Computed values

[r2SCAN meta-GGA] tetragonal Mo5TaTi2 [No. 123]: density of states within about 0.4 eV of the Fermi energy = 1.031 states/eV per atom, total energy with respect to the I4/mmm-ordered phase = -1.483 meV per atom
[HSE12] cubic Y3Si [No. 221]: density of states within about 0.4 eV of the Fermi energy = 0.999 states/eV per atom
[GFN1-xTB (tight binding)] TiWS2Se2 [P-3m1] (remark: doubtful: it relaxed to a cell whose proportions differ from the given one's by over 8%): density of states within about 0.4 eV of the Fermi energy = 0.618 states/eV per atom
[DFT (PBEsol)] monoclinic Cu7Pt5 [No. 8], (001) in-plane biaxial strain of +1.5%: density of states within about 0.4 eV of the Fermi energy = 0.649 states/eV per atom, E_strained − E_unstrained = 2.613 meV per atom, mean in-plane normal stress in the tension-positive convention = 2.103 GPa
[SOGGA11] tetragonal NiPt5Sb [No. 123]: density of states within about 0.4 eV of the Fermi energy = 1.068 states/eV per atom, highest spin moment of any atom = 0.722 Bohr magnetons
[PBEsol+SOC] orthorhombic triuranium octoxide [No. 65], initial structure: C222 (remark: doubtful): density of states within about 0.4 eV of the Fermi energy = 0.945 states/eV per atom, highest spin moment of any atom = 0.404 Bohr magnetons, largest magnitude of the atomic orbital moment μ_L = 0.572 Bohr magnetons
[DFT (PBEsol)] SrCaCuO2F2 [Cmcm]: density of states within about 0.4 eV of the Fermi energy = 0.111 states/eV per atom, G_H = 52.26 GPa, VRH Young's modulus = 134.6 GPa, Poisson's ratio (Hill) = 0.288, polycrystalline longitudinal sound velocity = 6.107 km s⁻¹, transverse elastic wave velocity in the polycrystal = 3.333 km s⁻¹
[BEEF-vdW] hexagonal Sc2GeTe [No. 194]: density of states within about 0.4 eV of the Fermi energy = 0.272 states/eV per atom
[BEEF-vdW] rhombohedral NiPt [No. 166], ferromagnetic: density of states within about 0.4 eV of the Fermi energy = 1.338 states/eV per atom, spin polarization near the Fermi level = -52.48 %, highest spin moment of any atom = 0.754 Bohr magnetons; vs lab value: Ni0.5Pt0.5 (alloy, Fm-3m): ordered moment 0.28 μB (for Ni, magnetic diffuse neutron scattering)
[r2SCAN meta-GGA] hexagonal In4AuAg [No. 187] (remark: doubtful): density of states within about 0.4 eV of the Fermi energy = 0.303 states/eV per atom
[r2SCAN+D3(BJ)] Al7InAs8 [P-3m1]: density of states within about 0.4 eV of the Fermi energy = 0.208 states/eV per atom
[DFT (PBEsol)] trigonal In4Co6AgAu [No. 156]: density of states within about 0.4 eV of the Fermi energy = 1.179 states/eV per atom, spin polarization near the Fermi level = -62.52 %, highest spin moment of any atom = 1.804 Bohr magnetons
[r2SCAN meta-GGA] cubic molybdenum dioxide [No. 205], +3.6% shear deformation between [001] and [110]: density of states within about 0.4 eV of the Fermi energy = 0.233 states/eV per atom, spin polarization near the Fermi level = 96.42 %, highest spin moment of any atom = 1.989 Bohr magnetons, E_strained − E_unstrained = 5.210 meV per atom, shearing stress = 4.480 GPa
[r2SCAN meta-GGA] MnGa2BiO8 [Cmmm]: density of states within about 0.4 eV of the Fermi energy = 0.205 states/eV per atom, spin polarization near the Fermi level = 88.31 %, highest spin moment of any atom = 2.448 Bohr magnetons
[OFR2] AgAuCu3In [P-3m1], P-3m1 order with 0% unlike pairs: density of states within about 0.4 eV of the Fermi energy = 0.299 states/eV per atom
[optB86b-vdW] monoclinic VNb2N3 [No. 8], [100] axis strained by +2.4%, remaining dimensions unchanged: density of states within about 0.4 eV of the Fermi energy = 0.299 states/eV per atom